| Crystal | Symmetry | Functional | Formation energy [eV/atom] | expt. |
|---|---|---|---|---|
| rhenium tetraboride (ReB4) | P63/mmc | PBE | -0.19 | - |
| Ta4AlC3 | P63/mmc | optB86b-vdW | -0.57 | - |
| Tl4CdI6 | P4/mnc | revTPSS | -0.62 | - |
| wurtzite cadmium(II) selenide | - | revPBE | -0.63 | formation enthalpy = -144.8 kJ/mol |
| magnesium tetraboride (MgB4) | Pnma | r²SCAN0 | -0.18 | formation enthalpy = -71.93 kJ/mol (calorimetry) |
| alpha-dimanganese trioxide | Pbca | r²SCAN+D3 | -2.10 | formation enthalpy = -958 kJ/mol, or -1.99 eV/atom (orthorhombic) |
| thortveitite-type manganous pyrophosphate | - | r²SCAN+D4 | -2.39 | - |
| mercury(II) sulfate (HgSO4) | Pmn21 | rev-vdW-DF2 | -1.07 | formation enthalpy = -704.2 kJ/mol (orthorhombic, 298 K) |
| gadolinium monosilicide (GdSi) | Pnma | MACE-MPA-0 (a learned potential that was trained on PBE), at its own relaxed structure and not DFT's | -0.81 | - |
| Pt2Al3 | P-3m1 | HSEsol | -1.16 | formation enthalpy = -475 kJ/mol, or -0.9846 eV/atom (quoted from the de Boer and Pretorius compilations) |
| fluorite cadmium difluoride | - | PBE | -2.18 | formation enthalpy = -700.4 kJ/mol (C1 (fluorite), 298.15 K) |
| tetragonal potassium tetrahydridoborate | - | r²SCAN+D3 | -0.47 | KBH4 (cubic, Fm-3m): formation enthalpy = -227 kJ/mol, or -0.392 eV/atom |
| pyrite-type osmium ditelluride | - | MS2 | -0.14 | - |
| tetragonal iron hemiboride | I4/mcm | LDA | -0.32 | formation enthalpy = -71.13 kJ/mol (298 K) |
| Hf1 Mo2 | Fd-3m | PET-OMATPES (a learned potential that was trained on r²SCAN), at its own relaxed structure and not DFT's | -0.17 | formation enthalpy = -19.2 kJ/mol (powder, high-temperature direct synthesis calorimetry) |
| CsCl-type iron monoaluminide | - | PET-OMATPES (a learned potential that was trained on r²SCAN), at its own relaxed structure and not DFT's | -0.14 | formation enthalpy = -50 kJ/mol (thermochemical measurement) |
| bismuthinite (bismuth trisulfide) | - | PBEsol | -0.39 | formation enthalpy = -143.1 kJ/mol (298 K, tabulated standard enthalpy of formation) |
| C14 ScMn2 | - | vdW-DF2 | -0.21 | - |
| corundum-type Mg4Ta2O9 | P-3c1 | r²SCAN | -3.11 | - |
| Cs2 Pd1 Se8 | I41/acd | r²SCAN | -0.59 | - |
| 1T-TiTe2 | P-3m1 | PBE0 | -0.84 | formation enthalpy = -50.9 kcal/mol |
| WCl6 | R-3 | LAK | -1.15 | formation enthalpy = -602.5 kJ/mol (298 K) |
| Li2In2GeSe6 | Cc | rev-vdW-DF2 | -0.68 | - |
| sodium bromate (NaBrO3) | P213 | rev-vdW-DF2 | -0.65 | formation enthalpy = -0.69252 eV/atom (298 K) |